At the r2SCAN meta-GGA level, tetragonal Pa2NiC2 [I4/mmm] shows a V/N of 15.3 Å3/atom.

According to DFT (PBEsol), tetragonal TiIn [P4/mmm] has a V/N of 18.4 Å3/atom.

At the r2SCAN meta-GGA level, trigonal Y2Si [P-31m] shows a V/N of 26.0 Å3/atom.

At the r2SCAN+rVV10 level, triclinic SnWSe5 [P1] shows a V/N of 25.1 Å3/atom.

According to r2SCAN0, BeO [Fm-3m] has a V/N of 5.8 Å3/atom. In experiments on BeO (P63mc), the volume is 6.90 Å³/atom (diffraction).

At the r2SCAN meta-GGA level, monoclinic WMoN4 [P2_1] shows a V/N of 9.4 Å3/atom.

At the r2SCAN meta-GGA level, monoclinic Ti2NbAl2 [C2/m] shows a V/N of 16.5 Å3/atom.

At the r2SCAN meta-GGA level, monoclinic CsLiFeCrV2O9 [P2_1/m] shows a V/N of 14.6 Å3/atom.

At the r2SCAN meta-GGA level, orthorhombic Ta7Si [Cmcm] shows a V/N of 17.6 Å3/atom.

According to r2SCAN meta-GGA, orthorhombic Ag2AlSn3Ge3 [Imma] has a V/N of 25.1 Å3/atom.

According to r2SCAN meta-GGA, monoclinic Ba6In4NOF25 [Pm] has a V/N of 14.7 Å3/atom.

According to r2SCAN meta-GGA, orthorhombic Sr2MoOS3 [Pnma] has a V/N of 23.3 Å3/atom.